Simulation summary

According to PET-OMat-S (machine-learned potential), Al4CoNi3 [P4/mmm] ((001) in-plane biaxial strain of -0.75%) has a volume of 12 Å³ per atom.
According to PBEsol, LiAgTaNbO6 [R3] (+1% uniaxial strain along [1-100]) has a volume of 11 Å³ per atom.
According to optB88-vdW, MoSe2Te2W [P3m1] ((0001) in-plane biaxial strain of +1%) has a volume of 25 Å³ per atom.
At the PBE+D3(BJ) level, titanium tetrachloride [P2/c] shows a volume of 25 Å³ per atom. When TiCl4 (P21/c) is measured, the volume is 29.62 Å³/atom (150 K, diffraction).
According to MACE-MPA-0 (machine-learned potential), HfN8Si5 [I-4] has a volume of 11 Å³ per atom.
At the WC level, Pd3Ni4Ge4Si [I4mm] (-1% biaxial strain in the (001) plane) shows a volume of 14 Å³ per atom.
According to PET-OMAD-S (machine-learned potential), Ag2CdLi [Fm-3m] has a volume of 17 Å³ per atom.
At the PBEsol level, yttrium niobate [P-4m2] (at 4 GPa) shows a volume of 11 Å³ per atom. In the lab, YNbO4 (C2/c) at ambient pressure shows a volume of 12.22 Å³/atom (diffraction).